Calculated properties

Calculations on GaAl3P2Sb2 in P-4m2, #115 with DFT (r2SCAN) yield a cell parameter a of 4.118 Å, a unit cell dimension c of 11.57 Å, a theoretical density of 3.861 g cm⁻³ and a mean nearest-neighbour distance of 2.492 Å.

Calculations on VWRhPt in Pmmm, #47 with DFT (r2SCAN) yield a cell parameter a of 3.793 Å, a lattice parameter b of 3.849 Å, a unit cell dimension c of 3.916 Å, a theoretical density of 15.47 g cm⁻³ and a mean nearest-neighbour distance of 2.702 Å.

Calculations on TaCrC in P3m1, #156 (-0.75% isotropic strain within the (11-20) plane) with DFT (r2SCAN) yield a cell parameter a of 2.987 Å, a unit cell dimension c of 4.500 Å, a theoretical density of 11.63 g cm⁻³, a mean nearest-neighbour distance of 2.031 Å, a shortest Cr–neighbor distance in the first coordination shell of 1.970 Å and a maximum first-shell bond length around chromium of 1.985 Å.

In the lab, unstrained HfSe2 (P-3m1) shows a = 3.75, c = 6.16 Å (X-ray diffraction) and a density of 7.46 g/cm³. With r²SCAN+D3(BJ), we obtain for 1T-HfSe2 in P-3m1, #164 (-1.2% isotropic strain within the (0001) plane) a cell parameter a of 3.706 Å, a unit cell dimension c of 6.240 Å, a theoretical density of 7.526 g cm⁻³, a mean nearest-neighbour distance of 2.658 Å, a shortest Se–neighbor distance in the first coordination shell of 2.658 Å and a maximum first-shell bond length around selenium of 2.658 Å.

With DFT (r2SCAN), we obtain for kesterite Ag2ZnGeSe4 a cell parameter a of 6.006 Å, a unit cell dimension c of 11.01 Å, a theoretical density of 5.599 g cm⁻³ and a mean nearest-neighbour distance of 2.460 Å.

With DFT (r2SCAN), we obtain for La2GeMoO8 in I-4, #82 a cell parameter a of 5.292 Å, a unit cell dimension c of 11.70 Å, a theoretical density of 5.821 g cm⁻³, a mean nearest-neighbour distance of 1.899 Å, a shortest Ge–neighbor distance in the first coordination shell of 1.782 Å and a maximum first-shell bond length around germanium of 1.782 Å.

With DFT (r2SCAN), we obtain for Hg4Se3S in Amm2 (at 1 GPa) a cell parameter a of 4.332 Å, a lattice parameter b of 10.54 Å, a unit cell dimension c of 10.35 Å, a theoretical density of 7.534 g cm⁻³, a mean nearest-neighbour distance of 2.587 Å and a shortest S–neighbor distance in the first coordination shell of 2.524 Å.

Calculations on YPtNi in Imma, #74 with DFT (r2SCAN) yield a cell parameter a of 5.103 Å, a lattice parameter b of 5.433 Å, a unit cell dimension c of 7.294 Å, a theoretical density of 11.26 g cm⁻³ and a mean nearest-neighbour distance of 2.714 Å.

Calculations on MgYCo4 in F-43m, #216 with DFT (r2SCAN) yield a cell parameter a of 7.019 Å, a theoretical density of 6.703 g cm⁻³ and a mean nearest-neighbour distance of 2.623 Å.

As measured, LaAl3 (P63/mmc) has a = 6.667, c = 4.616 Å (hexagonal, precipitate in Ti alloy) and a density of 4.12 g/cm³ (X-ray density). With DFT (r2SCAN), we obtain for Ni3Sn-type LaAl3 in P63/mmc a cell parameter a of 6.720 Å, a unit cell dimension c of 4.595 Å, a theoretical density of 4.063 g cm⁻³, a mean nearest-neighbour distance of 2.865 Å and a min. NN distance for Al of 2.736 Å.

With DFT (r2SCAN), we obtain for CsSrH2F in P4/mmm a cell parameter a of 4.846 Å, a unit cell dimension c of 4.766 Å, a theoretical density of 3.583 g cm⁻³, a mean nearest-neighbour distance of 2.602 Å, a shortest H–neighbor distance in the first coordination shell of 2.423 Å and a maximum first-shell bond length around hydrogen of 2.423 Å.

Measurements on Nb2O5 (phase not stated) find a density of 4.6 g/cm³ (given as specific gravity). With DFT (r2SCAN), we obtain for Nb2O5 in C2/m a cell parameter a of 8.341 Å, a lattice parameter b of 6.783 Å, a theoretical density of 3.630 g cm⁻³, a mean nearest-neighbour distance of 1.852 Å, a lattice angle β of the conventional cell of 128.4 deg and a shortest O–neighbor distance in the first coordination shell of 1.814 Å.

Calculations on Ag2Ga2Se3Te in C2, #5 with hybrid DFT (HSE06) yield a cell parameter a of 12.78 Å, a lattice parameter b of 6.065 Å, a unit cell dimension c of 6.177 Å, a theoretical density of 5.637 g cm⁻³, a mean nearest-neighbour distance of 2.513 Å and a lattice angle β of the conventional cell of 117.6 deg.

In the lab, CsPbBr3 (Pnma) shows a = 8.255, b = 11.759, c = 8.207 Å (diffraction, on the paper's own axes). In the lab, unstrained CsPbBr3 (orthorhombic, Pnma) shows a density of 4.87 g/cm³ (300 K). Calculations on orthorhombic CsPbBr3 in Pnma, #62 (-2.4% [100] uniaxial strain) with DFT (r2SCAN) yield a cell parameter a of 9.615 Å, a lattice parameter b of 4.655 Å, a unit cell dimension c of 17.05 Å, a theoretical density of 5.046 g cm⁻³, a mean nearest-neighbour distance of 3.110 Å and a shortest Pb–neighbor distance in the first coordination shell of 2.863 Å.

Calculations on Ag2HgSnTe4 in I-42m, #121 with DFT (r2SCAN) yield a cell parameter a of 6.474 Å, a unit cell dimension c of 12.98 Å, a theoretical density of 6.383 g cm⁻³ and a mean nearest-neighbour distance of 2.791 Å.

Calculations on In3GaPSb3 in R3m, #160 (external pressure of 1.5 GPa) with DFT (r2SCAN) yield a cell parameter a of 4.404 Å, a unit cell dimension c of 43.32 Å, a theoretical density of 5.549 g cm⁻³, a mean nearest-neighbour distance of 2.645 Å, a shortest Ga–neighbor distance in the first coordination shell of 2.628 Å and a maximum first-shell bond length around gallium of 2.674 Å.

Calculations on Mg3Y3PtSi2 in P-62m, #189 with DFT (r2SCAN) yield a cell parameter a of 7.233 Å, a unit cell dimension c of 4.246 Å, a theoretical density of 5.100 g cm⁻³ and a mean nearest-neighbour distance of 2.844 Å.

With DFT (r2SCAN), we obtain for TaNbBi2 in Pmm2, #25 (-1% isotropic strain within the (010) plane) a cell parameter a of 3.779 Å, a lattice parameter b of 3.869 Å, a unit cell dimension c of 12.46 Å, a theoretical density of 12.61 g cm⁻³, a mean nearest-neighbour distance of 2.864 Å and a shortest Nb–neighbor distance in the first coordination shell of 2.867 Å.

Calculations on Ge6SiC in P3m1 (+0.75% biaxial strain in the (0001) plane) with DFT (r2SCAN) yield a cell parameter a of 3.842 Å, a unit cell dimension c of 12.51 Å, a theoretical density of 4.941 g cm⁻³, a mean nearest-neighbour distance of 2.272 Å, a shortest Si–neighbor distance in the first coordination shell of 2.366 Å and a maximum first-shell bond length around silicon of 2.388 Å.

Calculations on Co2ZrGe2 in I4/mmm, #139 (-1.6% isotropic strain within the (110) plane) with DFT (r2SCAN) yield a cell parameter a of 3.786 Å, a unit cell dimension c of 9.822 Å, a theoretical density of 8.361 g cm⁻³, a mean nearest-neighbour distance of 2.397 Å, a shortest Zr–neighbor distance in the first coordination shell of 2.900 Å and a maximum first-shell bond length around zirconium of 3.100 Å.

Calculations on Y2Ge2O7 in C2/m, #12 with DFT (r2SCAN) yield a cell parameter a of 7.004 Å, a lattice parameter b of 9.138 Å, a unit cell dimension c of 4.956 Å, a theoretical density of 4.659 g cm⁻³, a mean nearest-neighbour distance of 1.838 Å and a lattice angle β of the conventional cell of 102.1 deg.

With DFT (r2SCAN), we obtain for CuZr2 in C2/m, #12 (external pressure of 5 GPa) a cell parameter a of 10.44 Å, a lattice parameter b of 3.206 Å, a unit cell dimension c of 8.059 Å, a theoretical density of 7.295 g cm⁻³, a mean nearest-neighbour distance of 2.626 Å and a shortest Zr–neighbor distance in the first coordination shell of 2.661 Å.

With DFT (r2SCAN), we obtain for Al2WO6 in P-31m, #162 a cell parameter a of 4.755 Å, a unit cell dimension c of 4.274 Å, a theoretical density of 6.623 g cm⁻³, a mean nearest-neighbour distance of 1.897 Å, a shortest W–neighbor distance in the first coordination shell of 1.926 Å and a maximum first-shell bond length around tungsten of 1.926 Å.

When YCuO2 (P63/mmc) at ambient pressure is measured, a = 3.522, c = 11.42 Å (powder). Calculations on 2H delafossite YCuO2 (external pressure of 10 GPa) with DFT (r2SCAN) yield a cell parameter a of 3.426 Å, a unit cell dimension c of 11.25 Å, a theoretical density of 5.353 g cm⁻³, a mean nearest-neighbour distance of 1.897 Å, a shortest O–neighbor distance in the first coordination shell of 1.787 Å and a maximum first-shell bond length around oxygen of 1.787 Å.